T′-lanthanum cuprate in I4/mmm (+2% (110) biaxial strain) was studied in DFT (LDA), where its atomic volume equals 14 Å^3/atom. In experiments on unstrained La2CuO4 (Cmce), the volume is 13.63 Å³/atom (diffraction).